DFT results

Formula  Space group  System  experiment  Functional  Remark  Result
YPbO2Cl  I4mm  on the lattice of LaPbO2Cl  -  HSE06  -  calculated bandgap 4.0 eV
NbTaTiC3  P-3m1, no. 164  -  -  r2SCAN+rVV10  -  density of states within about 0.4 eV of the Fermi energy 0.304 states/eV per atom
Al2Ga4HgAgY2  C222, no. 21  -  -  r2SCAN+D3(BJ)-ATM  -  volume 19 Å³ per atom
AlNiGe  F-43m, no. 216  -  -  r2SCAN  -  formation energy -0.4 eV per atom
Al4GeSb2Te  I-42m  -  -  HISS+SOC  -  elastic stiffness constant C44 44.02 GPa; highest Γ-point phonon frequency of the simulation cell 372.3 cm-1; Poisson's ratio ν_H in the Hill approximation 0.253; polycrystalline P-wave velocity 5.065 km s⁻¹; transverse wave speed c_T in a polycrystalline solid 2.913 km s⁻¹; Debye temperature Θ_D from the average sound velocity 318.1 K
Be2Zn3S2Te3  R3m  -  -  HSE06  -  volume 23 Å³ per atom
IrTa2Ti  P42/mmc, no. 131  -  -  LAK  -  density of states within about 0.2 eV of the Fermi energy 0.698 states/eV per atom
CdI2-type HfS2  -  +1.5% uniaxial strain along [11-20]  unstrained HfS2 (1T, P-3m1): a = 3.63 Å; unstrained HfS2 (hexagonal, P-3m1): density = 6 g/cm³  r2SCAN+D3(BJ)  -  cell parameter a 3.626 Å; c-axis lattice parameter 5.849 Å; ρ 5.997 g/cm3; average nearest-neighbour interatomic distance 2.530 Å; min. S–1NN distance 2.530 Å; maximum first-shell bond length around sulfur 2.544 Å
hexagonal FeGe  P6/mmm, no. 191  -  FeGe (cubic B20, P213): highest zone-centre phonon = 290 cm⁻¹ (single crystal, far-infrared reflectivity)  HSE06  without LO-TO splitting  ω_max(Γ) 305 cm-1
PdInSn  P63mc  -  -  LDA (VWN)  -  density of states within about 0.2 eV of the Fermi energy 0.370 states/eV per atom
Na2RbCs3As2  P3m1, no. 156  -  -  SG4  doubtful: the gap is so narrow that the bands may be inverted  orientationally averaged effective hole mass (harmonic average) 2.318 m0
CO2  C2/c, no. 15  -  -  LDA  -  calculated bandgap 6.5 eV
Al2In2Te3S3  Cm, no. 8  -  -  PET-MAD-S 1.6+D3(BJ) (machine-learned potential)  -  G_Hill 10.62 GPa; Hill Young's modulus E_H 28.21 GPa; highest Γ-point phonon frequency of the simulation cell 455.0 cm-1; Poisson's ratio ν_H in the Hill approximation 0.329
Sn4CO  P2/m, no. 10  -  -  HSEsol  -  volume 19 Å³ per atom
NiPt2Co  P2/m, no. 10  +2.4% biaxial strain in the (001) plane, other dimensions held  -  SevenNet-l3i5 (machine-learned potential)  without LO-TO splitting  ω_max(Γ) 235 cm-1
Ga2InAsSb2  P3m1, no. 156  -  -  r2SCAN  -  cell parameter a 4.333 Å; c-axis lattice parameter 10.67 Å; ρ 5.482 g/cm3; average nearest-neighbour interatomic distance 2.628 Å
Ir5RhSi4  C2/m  +3.6% biaxial strain in the (001) plane  -  r2SCAN  -  calculated bandgap 0.0 eV
V2ZrS5Se  Cm, no. 8  -  -  rVV10  -  lowest ω_opt(Γ) (< 0 if imaginary) 60.84 cm-1
ordered Hf0.5Zr0.5Hg  P4mm, no. 99  -  -  PBEsol  -  volume 21 Å³ per atom
TlPbCsCl6  P312, no. 149  -  -  LDA  -  electron band mass 1.63 m0
HgPb3S3Se  R3m  -  -  LAK  doubtful: it includes the strain energy of another functional's geometry  formation energy -0.5 eV per atom
GaZn2Ag  R3m, no. 160  +2.25% shear strain between [1-100] and [11-20]  -  PBEsol  -  lowest ω_opt(Γ) (< 0 if imaginary) 54.46 cm-1
AlIn3P3As  Pmm2, no. 25  -  -  PET-OMat-S (machine-learned potential)  -  lowest ω_opt(Γ) (< 0 if imaginary) 55.01 cm-1
Ti2Hf  P-62m, no. 189  -  -  WC  -  density of states within about 0.2 eV of the Fermi energy 0.977 states/eV per atom
ZnBa2  I4/mcm, no. 140  -  -  PBEsol  -  elastic stiffness constant C33 30.00 GPa; elastic stiffness constant C44 4.14 GPa; orientationally averaged unscreened plasma frequency 3.105 eV; Drude plasma frequency for light polarized in the basal plane 2.962 eV; c-axis unscreened plasma energy 3.374 eV; ρ_0λ averaged over transport directions 20.03 10⁻¹⁶ Ω m²
SrCo2P2  P3221  -  -  PBEsol+U  -  calculated bandgap 0.2 eV
Sn5Si7  Cm, no. 8  -  -  PET-OMAD-S (machine-learned potential)  -  Debye temperature Θ_D from the average sound velocity 252.5 K
Ir3Ta  P63/mmc, no. 194  -  -  MACE-MPA-0 (machine-learned potential)  -  lowest ω_opt(Γ) (< 0 if imaginary) 96.83 cm-1
Al2Ta3Ti3C4  P-3m1, no. 164  -  -  r2SCAN  -  formation energy -0.8 eV per atom
Mo2Sn3Si  Fmm2  -  -  r2SCAN  -  volume 19 Å³ per atom
zinc-blende MgSe  F-43m  +2.4% biaxial strain in the (111) plane  -  PBEsol on HSE06 bands + SOC  -  spherically averaged electron mobility μ_n (300 K) 300.4 cm²/Vs; average electron mobility μ_e parallel to the strain plane at room temperature 307.5 cm²/Vs; 300 K electron mobility, perpendicular to the plane of strain 286.2 cm²/Vs; hole mobility μ_h at room temperature (averaged over directions) 26.27 cm²/Vs; μ_h (strain-plane average, 300 K) 13.35 cm²/Vs; hole mobility perpendicular to the strained plane at room temperature 52.09 cm²/Vs
Hg2CuAs2O8  P-1, no. 2  -  -  PBEsol  -  net spin moment 0.1 Bohr magnetons per atom